DFT results

Crystal  Symmetry  Case  Method  Remark  Result  experiment
orthorhombic tantala  No. 65  Cmmm symmetry prior to relaxation  PBEsol  -  ΔHf -2.90 eV per atom  Ta2O5 (phase not stated): formation enthalpy -2062 kJ/mol, or -3.0528 eV/atom
cubic CsGaO2  No. 227  -  PBEsol  -  mean atomic volume 18.5 Å³/atom  -
Ba2TiNbO6  P4/mmm  -  AM05  -  mean atomic volume 13.2 Å³/atom  -
cubic NbCo2Sb  No. 225  -  PBEsol  -  softest optical mode frequency at q = 0 (negative if unstable) -111.3 1/cm; R at 589 nm 54.52 %; refractive index n (λ = 589 nm) 4.325; extinction coefficient at 589 nm 3.112; refractive index n (λ = 193 nm) 1.683; extinction coefficient at 193 nm 2.379  -
tetragonal magnesium orthogermanate  No. 122  -  SG4  -  mean atomic volume 12.0 Å³/atom  Mg2GeO4 (Fd-3m): volume 10.01 Å³/atom (diffraction)
tetragonal Ta2Rh3  No. 139  -  TM  doubtful: it includes the strain energy of another functional's geometry  ΔHf -0.43 eV per atom  -
tetragonal Cs2RuCl5Br  No. 107  -  PBEsol  -  mean atomic volume 29.4 Å³/atom  -
MgLaCu2Sb2  P-3m1  -  PET-OMat-S (machine-learned potential)  -  arithmetic mean of the Voigt and Reuss shear moduli 27.70 GPa; VRH Young's modulus 73.26 GPa; elastic constant C11 111.9 GPa; elastic constant C12 59.89 GPa; elastic constant C13 48.90 GPa; elastic constant C33 87.20 GPa  -
trigonal Hg3STe2  No. 156  constrained to the Cd3STe2 lattice  M06-SX  -  theoretical bandgap energy 0.00 eV  -
tetragonal BaLa2Nb2O9  No. 139  -0.5% [100] uniaxial strain  HSE06  -  theoretical bandgap energy 2.92 eV  -
In5N3As2  I4/mmm  -  MS-B86bl  -  D(E) averaged from about 0.2 eV below to about 0.2 eV above EF 0.397 states/eV per atom  -
tetragonal CuAl3P2S2  No. 115  -  SCAN+rVV10  doubtful  electron effective mass 0.41 m₀  -
triclinic CsRbLi2SnO4  No. 2  -  MACE-MPA-0+D3(BJ) (machine-learned potential)  -  arithmetic mean of the Voigt and Reuss shear moduli 20.57 GPa; VRH Young's modulus 52.31 GPa; Hill-averaged Poisson ratio 0.271; polycrystalline longitudinal sound velocity 3.844 km/s; polycrystalline shear wave velocity 2.153 km/s; Debye temperature from elastic constants 276.1 K  -
Ir3Co4  R3m  -2% uniaxial strain along [1-100]  HSE06  -  magnetization M 1.16 μB/atom  -
orthorhombic ordered Mg3PdAl0.5Ga0.5  No. 25  -0.5% [010] uniaxial strain  PBEsol  doubtful  strain energy per atom 0.203 meV per atom  -
tetragonal Co3Mn2Pd2Ni  No. 115  -  MACE-MPA-0 (machine-learned potential)  -  arithmetic mean of the Voigt and Reuss shear moduli 69.42 GPa; VRH Young's modulus 179.5 GPa; elastic constant C11 213.6 GPa; elastic constant C12 137.4 GPa; elastic constant C13 107.1 GPa; elastic constant C33 181.5 GPa  -